DFT (r2SCAN) predicts that Pd$_8$Al in I4/mmm, No. 139 (at 6 GPa) has a volume per atom of 14.3 Å^3/atom. DFT (LDA) gives C2N2Te in Cmce a volume per atom of 20.2 Å^3/atom. HSE12 predicts that MgBe$_3$Ge$_4$P$_8$ in C2, No. 5 (-1.5% biaxial strain in the (001) plane) has a calculated direct gap E$_g$,dir of 1.853 eV. PET-OMat-S (machine-learned potential) predicts that MgIn$_3$ in Pm$\bar{3}$m, No. 221 has a frequency of the lowest Γ-point optical mode (negative values denote imaginary frequencies) of 60.56 1/cm. GW (G₀W₀@r2SCAN) predicts that CsGeSbCl$_6$ in P312, No. 149 has a calculated bandgap of 4.97 eV. hybrid DFT (HSE06) gives Pb$_3$HgSe$_2$Te$_2$ in Amm2, No. 38 a calculated bandgap of 0.71 eV. DFT (r2SCAN) predicts that CdMoF$_6$ in R$\bar{3}$, No. 148 has a largest on-site spin moment of 1.694 Bohr magnetons. HSEsol predicts that RuPtAgAl in F-43m (remark: doubtful: the average over energy may be far from the value at the Fermi level itself, and can even change the other way) has a DOS near E$_F$ (about ±0.2 eV) of 0.563 states/eV per atom. DFT (r2SCAN) predicts that ordered NbSe$_{0.75}$S$_{1.25}$ in P3m1, No. 156 has a DOS near E$_F$ (about ±0.4 eV) of 0.530 states/eV per atom. DFT (r2SCAN) predicts that hexagonal close-packed nickel (+3% uniaxial strain along [0001], other dimensions held) has a DOS near E$_F$ (about ±0.2 eV) of 1.746 states/eV per atom, a mean magnitude of the group velocity on the Fermi surface of 2.486 10⁵ m/s, a DOS spin polarization near E$_F$ of -84.04 % and a largest on-site spin moment of 0.769 Bohr magnetons. As measured, unstrained Ni (Fm-3m) has an ordered moment of 0.62 μB (for Ni, neutron scattering). PET-OMat-S (machine-learned potential) gives Hf$_3$NbC$_2$N$_2$ in R3m, No. 160 (remark: without LO-TO splitting) a highest Γ-point phonon frequency of 642 1/cm. DFT (r2SCAN) predicts that Ti$_7$Ni$_6$ in R$\bar{3}$m, No. 166 has an E$_{form}$ of -0.35 eV/atom.